formula & space group & method & result & expt. \\
\hline
rock-salt LaSb & Fm-3m & optB86b-vdW & atomic volume 34.3 Å3/atom & volume 33.93 Å³/atom (diffraction) \\
Pd2TiIn & Fm-3m & LAK & Ti spin moment 0.00 μB & - \\
bcc K & - & r2SCAN+D4 & atomic volume 75.5 Å3/atom & volume 75.62 Å³/atom (diffraction) \\
LiH & Fm-3m & PBE+D3 & lattice constant a 3.878 Å & a = 4.086 Å (cubic) \\
β-NaBH4 & P42/nmc & HSE06+D3 & lattice constant a 4.212 Å; c 5.717 Å & a = 4.332, c = 5.869 Å (10 K, neutron powder diffraction) \\
Zr5Pb3 & P63/mcm & r2SCANh & E_form -0.42 eV per atom & formation enthalpy -404.8 kJ/mol, or -0.5244 eV/atom (high-temperature direct synthesis calorimetry) \\
KYbW2O8 & C2/c & rVV10 & atomic volume 13.3 Å3/atom & - \\
Tl4CdI6 & P4/mnc & PBE0 & lattice constant a 9.415 Å; c 9.898 Å & a = 9.231, c = 9.595 Å (293 K, diffraction) \\